Computed values

Compound & Symmetry & System & Method & Result & experiment \\
\hline
(100) RbNa2H3 surface & Immm, #71 & slab thickness = 7.6 Å & PBEsol & computed E_gap 2.86 eV & - \\
4H-silicon carbide & - & - & r2SCAN & atomic volume 10.3 Å³/atom & SiC (R3m): volume = 10.35 Å³/atom (diffraction) \\
(100) PdNi4Cu4 surface & I4/mmm, #139 & slab thickness = 7.6 Å & HSE06 & computed E_gap 0.00 eV & - \\
(001) Ti2NiAs surface & P2_1/m, #11 & slab thickness = 13.1 Å & MACE-MPA-0 (machine-learned potential) & E_surf 1.59 J m-2 & - \\